CaNi4In6 (space group P-6m2) by r2SCAN -> volume 18.6 Å³/atom
NdTb (space group P-6m2) by r2SCAN -> volume 34.6 Å³/atom
PbBi6O12 (space group R-3) by r2SCAN+rVV10 -> volume 15.3 Å³/atom
monoclinic cadmium beryllium selenide (CdBe2Se3) (space group Cc) by HSE06 -> volume 20.4 Å³/atom
monoclinic manganese gold selenide (MnAuSe4) (space group P2/m) by r2SCAN -> volume 23.3 Å³/atom
NaI3O8 (space group P-4) by r2SCAN -> volume 16.0 Å³/atom
orthorhombic N3OZr4 (space group Cmmm) by optB86b-vdW -> volume 12.0 Å³/atom
monoclinic scandium titanium nitride (ScTiN2) (space group C2/m) by r2SCAN -> volume 10.3 Å³/atom
In2Sn (space group C2/m) by vdW-DF3-opt2 -> volume 26.9 Å³/atom
orthorhombic B2Ga2O7Sr (space group Cmcm) by r2SCAN -> volume 11.7 Å³/atom; vs experimental value: volume = 11.67 Å³/atom (diffraction)
inverse perovskite La3NSn by r2SCAN -> volume 26.7 Å³/atom
tetragonal intermetallic TaPd9Sn2 (space group P4/mmm) by r2SCAN -> volume 15.8 Å³/atom
AgZn2BO4 (space group I-42m) by r2SCAN -> volume 10.4 Å³/atom
rhombohedral barium yttrium oxide (Ba3Y4O9) (space group R32) by r2SCAN0 -> volume 16.9 Å³/atom
Be4Te3Se (space group I-42m) by r2SCAN+rVV10 -> volume 21.0 Å³/atom
rhombohedral S2Sc4Si (space group R-3m) by r2SCAN -> volume 20.0 Å³/atom
rhombohedral intermetallic VRu4Ga3 (space group R-3m) by r2SCAN -> volume 13.4 Å³/atom
monoclinic intermetallic LiAu3Cd (space group C2/c) by r2SCAN -> volume 17.2 Å³/atom
tetragonal scandium carbide (ScC) (space group I4/mmm) by r2SCAN -> volume 14.0 Å³/atom
orthorhombic scandium indium nitride (ScInN2) (space group Pmc21) by HSE06 -> volume 14.8 Å³/atom
tetragonal intermetallic Hf2MnZn (space group P4/mmm) by r2SCAN -> volume 16.8 Å³/atom
TlLaF4 (space group Pnma) by HSE06 -> volume 17.4 Å³/atom
ScNb3C4 (space group Cmmm) by r2SCAN -> volume 11.4 Å³/atom
monoclinic magnesium aluminum nitride (Mg3Al2N4) (space group C2/c) by r2SCAN -> volume 10.8 Å³/atom